First-principles data

## PbRuSe4 (space group Cmmm)
DFT (LDA) results
DOS within ~0.4 eV of E_F: 1.221 states/eV per atom
largest atomic spin magnetic moment: 0.000 μB

## orthorhombic dimolybdenum carbide
DFT-PBEsol results
DOS within ~0.4 eV of E_F: 0.564 states/eV per atom

## WNbTa4CN5 (space group Pm), under uniaxial strain of +2.25% in the [010] direction
DFT-PBE results
DOS within ~0.4 eV of E_F: 0.157 states/eV per atom
strain energy per atom: 10.35 meV/atom
uniaxial tensile stress (negative in compression): 12.64 GPa

## ZrTaW4N6 (zirconium tantalum tungsten nitride) (space group P3m1), +1.5% isotropic strain within the (0001) plane
DFT-PBE results
DOS within ~0.4 eV of E_F: 0.445 states/eV per atom

## manganese disulfide (space group Pa-3)
DFT-PBEsol results
DOS within ~0.4 eV of E_F: 0.636 states/eV per atom
spin polarization around the Fermi energy: -94.56 %
largest atomic spin magnetic moment: 1.077 μB
measured: MnS2 (pyrite, Pa-3): ordered moment 5 μB (for Mn)

## Cd-Pr compound Cd3Pr (space group R-3m), +1% isotropic strain within the (0001) plane
DFT-PBE results
remark: doubtful
DOS within ~0.4 eV of E_F: 1.367 states/eV per atom

## Si2C (space group P3m1)
DFT-r2SCAN results
DOS within ~0.4 eV of E_F: 0.140 states/eV per atom

## Cu3Al2S6 (copper aluminum sulfide) (space group R3)
DFT-PBEsol results
DOS within ~0.4 eV of E_F: 0.517 states/eV per atom

## Zr-Ir-Co compound Zr4Ir7Co (space group C2/m)
RPBE results
DOS within ~0.4 eV of E_F: 0.997 states/eV per atom

## Mo3WSeTe7 (space group Pm)
DFT (LDA) results
DOS within ~0.4 eV of E_F: 0.354 states/eV per atom

## HfZr2TiS8 (hafnium zirconium titanium sulfide) (space group Pmm2)
AM05 results
remark: doubtful
DOS within ~0.4 eV of E_F: 0.373 states/eV per atom
spin polarization around the Fermi energy: 9.65 %

## WTi3O8 (tungsten titanium oxide) (space group C222)
PW91 results
remark: doubtful: the average over energy may be far from the value at the Fermi level itself, and can even change the other way
DOS within ~0.4 eV of E_F: 0.480 states/eV per atom
spin polarization around the Fermi energy: 47.16 %

## WMoZrHf3N6 (space group R3), (0001)-plane biaxial strain: +2.4%, cell clamped out of plane
DFT-PBEsol results
DOS within ~0.4 eV of E_F: 0.436 states/eV per atom
strain energy per atom: 24.20 meV/atom
half-trace of the in-plane stress tensor (compression negative): 13.65 GPa

## mercury chromium sulfide (space group Fd-3m)
DFT-PBE results
DOS within ~0.4 eV of E_F: 0.049 states/eV per atom
spin polarization around the Fermi energy: 39.06 %
largest atomic spin magnetic moment: 3.025 μB
measured: ordered moment 2.7 μB (for Cr, 1.5 K, neutron powder diffraction)

## La-Ni compound La7Ni3 (space group P63mc), applied [11-20]–[0001] shear of +4.5%
DFT-PBEsol results
DOS within ~0.4 eV of E_F: 1.092 states/eV per atom
strain energy per atom: 2.412 meV/atom
shear component of the stress tensor: 0.615 GPa

## Cr2WHfN4 (chromium tungsten hafnium nitride) (space group P3m1), with the lattice vectors of Cr2WMoN4
PW91 results
remark: doubtful
DOS within ~0.4 eV of E_F: 0.488 states/eV per atom

## La3TiAl2O9 (lanthanum titanium aluminum oxide) (space group P4/mmm)
DFT-r2SCAN results
DOS within ~0.4 eV of E_F: 0.152 states/eV per atom
spin polarization around the Fermi energy: 57.93 %
largest atomic spin magnetic moment: 0.686 μB

## Ti5Ge3 (titanium germanide) (space group P63/mcm)
DFT-PBEsol results
DOS within ~0.4 eV of E_F: 0.736 states/eV per atom

## Co6NbGe3Si3 (space group P6mm), applied [0001]–[1-100] shear of +1.5%
DFT-PBEsol results
DOS within ~0.4 eV of E_F: 0.680 states/eV per atom
strain energy per atom: 0.943 meV/atom
shear component of the stress tensor: 1.669 GPa

## Pd7Ge2Si2 (space group P3m1), with the lattice vectors of Ni7Ge2Si2
DFT-PBEsol results
DOS within ~0.4 eV of E_F: 0.330 states/eV per atom

## Mg-La compound Mg17La2 (space group P63/mmc), -1% isotropic strain within the (11-20) plane
DFT-PBE results
DOS within ~0.4 eV of E_F: 0.461 states/eV per atom
strain energy per atom: 1.350 meV/atom
half-trace of the in-plane stress tensor (compression negative): -0.883 GPa

## Sc3C2F (space group P-3m1), P3m1 site ordering, fraction of unlike pairs = 17%
DFT-r2SCAN results
DOS within ~0.4 eV of E_F: 0.474 states/eV per atom
total energy with respect to the P-3m1 configuration with 33% unlike-atom pairs: 345.2 meV/atom

## Ni7Si4 (space group P-6m2), +1% biaxial strain in the (0001) plane, other dimensions held
DFT-PBEsol results
DOS within ~0.4 eV of E_F: 0.493 states/eV per atom
strain energy per atom: 3.490 meV/atom
half-trace of the in-plane stress tensor (compression negative): 5.193 GPa

## MoWSi2C4 (space group P3m1), P3m1 site ordering, fraction of unlike pairs = 20%
WC results
DOS within ~0.4 eV of E_F: 0.379 states/eV per atom

## Mn2FeO3 (manganese iron oxide) (space group P2/m)
DFT-PBE results
DOS within ~0.4 eV of E_F: 0.674 states/eV per atom
spin polarization around the Fermi energy: -22.89 %
largest atomic spin magnetic moment: 4.392 μB

## Mn2PCl (space group Cm)
DFT-PBEsol results
DOS within ~0.4 eV of E_F: 0.659 states/eV per atom
largest atomic spin magnetic moment: 3.179 μB

## NiPt (space group R-3m), no spin
DFT-PBE results
remark: doubtful
DOS within ~0.4 eV of E_F: 1.803 states/eV per atom

## Sc2Mo4Al3C3 (scandium molybdenum aluminum carbide) (space group Cmcm)
DFT (LDA) results
DOS within ~0.4 eV of E_F: 0.577 states/eV per atom

## MoHfCN (space group P-6)
DFT-r2SCAN results
DOS within ~0.4 eV of E_F: 0.290 states/eV per atom

## HfZrTi2Te8 (hafnium zirconium titanium telluride) (space group P2/m)
r2SCAN+D3(BJ) results
remark: doubtful
DOS within ~0.4 eV of E_F: 0.311 states/eV per atom

## Ru3IrO8 (ruthenium iridium oxide) (space group Cmmm), +2% isotropic strain within the (010) plane
DFT-PBE results
DOS within ~0.4 eV of E_F: 0.599 states/eV per atom
strain energy per atom: 15.79 meV/atom
half-trace of the in-plane stress tensor (compression negative): 11.70 GPa

## IrPt2Ni5Si8 (iridium platinum nickel silicide) (space group Pm), +1.2% isotropic strain within the (001) plane
DFT (LDA) results
DOS within ~0.4 eV of E_F: 0.269 states/eV per atom